First-principles data

When AlScN$_2$ (#166) ((10-10) in-plane biaxial strain of +0.5%) is calculated with GGA-PBEsol, the calculated band gap is 0.72 eV.
We ran DFT-LDA on GeSSe (#1) and found that its hole mass (harmonic mean over directions) is 0.415 m_e and its energy relative to the I212121 order is 1.100 meV/atom.
We ran GGA-PBE on silica (#33) ([001] axis strained uniaxially by -1.5%) and found that its volume is 15.3 Å³/atom. Experiment gives unstrained SiO2 (P3221) a volume of 12.55 Å³/atom (diffraction).
We ran PET-OMAD-S (machine-learned potential) on InAlN2 (Cm) and found that its volume is 12.8 Å³/atom.
We ran GGA-PBE on SiGe (#187) (0.5 GPa) and found that its volume is 21.9 Å³/atom.
When Zr$_2$HfN$_3$ (#63) ((001) in-plane biaxial strain of -1%) is calculated with GGA-PBEsol, the lattice constant a is 4.489 Å, the lattice constant b is 13.46 Å, the lattice constant c is 4.554 Å, the density is 9.726 g/cm³, the mean distance to the nearest neighbour is 2.226 Å and the shortest distance from N to its first shell of neighbours is 2.203 Å.
When AgIn (P3m1) (+0.8% biaxial strain in the (0001) plane) is calculated with GGA-PBEsol, the energy relative to the unstrained cell is 0.663 meV/atom and the mean in-plane stress, positive in tension is 0.617 GPa.
We ran PET-OMAD-S (machine-learned potential) on Cs2Sn4Cl5Br5 (Cm) (+2.4% uniaxial strain along [100], other dimensions held) and found that its energy relative to the unstrained cell is 1.637 meV/atom and its uniaxial stress, positive in tension is 0.555 GPa.
We ran GGA-PBE on CoMnB$_8$ (#10) ((001) in-plane biaxial strain of -1.5%) and found that its longest distance from Mn to its first shell of neighbours is 2.232 Å and its strain normal to the (001) plane is 0.796 %.
When Ga$_2$NSb (#115) is calculated with optB88-vdW, the lowest optical phonon at the zone centre (negative if imaginary) is 67.65 cm⁻¹.
We ran PBE+D3(BJ) on Sn$_2$VS$_2$Se$_4$ (#8) and found that its shortest distance from V to its first shell of neighbours is 2.394 Å and its longest distance from V to its first shell of neighbours is 2.584 Å.
We ran revPBE on MnTiCa$_2$O$_6$ (#123) (4 GPa) (remark: not the ground state) and found that its net magnetic moment is 0.30 μB/atom.